MS-B86bl predicts that Au2AgZn in No. 123 (pressurized to 16 GPa) has an average volume per atom of 14.8 Å³/atom.
DFT-PBEsol predicts that NbV3O10 in P1 has an average volume per atom of 18.9 Å³/atom.
DFT-r2SCAN predicts that chalcopyrite ZnSnP2 (pressurized to 3 GPa) has an average volume per atom of 21.7 Å³/atom.
MACE-MPA-0 (machine-learned potential) predicts that RbGaBiH in No. 156 has an average volume per atom of 28.3 Å³/atom.
SevenNet-l3i5 (machine-learned potential) gives KNi2Se2 in I4/mmm (at 12 GPa) an average volume per atom of 16.5 Å³/atom. When KNi2Se2 (I4/mmm) at ambient pressure is measured, the volume is 20.49 Å³/atom (diffraction).
MACE-MPA-0+D3(BJ) (machine-learned potential) predicts that Sr2La2O2S3 in No. 12 has an average volume per atom of 24.3 Å³/atom.
DFT-PBEsol gives Ti4GaSnN2 in No. 187 an average volume per atom of 13.3 Å³/atom.
PET-MAD-S 1.6+D3(BJ) (machine-learned potential) gives NaLiS in No. 216 an average volume per atom of 19.0 Å³/atom.
DFT-PBEsol gives Ga5Al2P3Sb4 in R3m (-3% biaxial strain in the (0001) plane) an average volume per atom of 23.8 Å³/atom.
WC gives SnPbGe3Si3 in No. 6 an average volume per atom of 25.0 Å³/atom.
DFT-PBEsol predicts that WRuNi2 in No. 139 has an average volume per atom of 12.4 Å³/atom.
PBEsol+D3 gives δ-GaSe in No. 186 an average volume per atom of 23.7 Å³/atom. Experiment gives it a volume of 24.41 Å³/atom (diffraction).
DFT-HSE06 gives Rb2HgBi in No. 63 an average volume per atom of 43.5 Å³/atom.
MACE-MPA-0 (machine-learned potential) gives Pb2Zn2SSe3 in Pm an average volume per atom of 24.9 Å³/atom.
r2SCAN+D3(BJ) predicts that POBr in No. 129 has an average volume per atom of 16.1 Å³/atom.
PET-OMat-S+D3(BJ) (machine-learned potential) predicts that TiSn3SSe7 in No. 156 has an average volume per atom of 24.1 Å³/atom.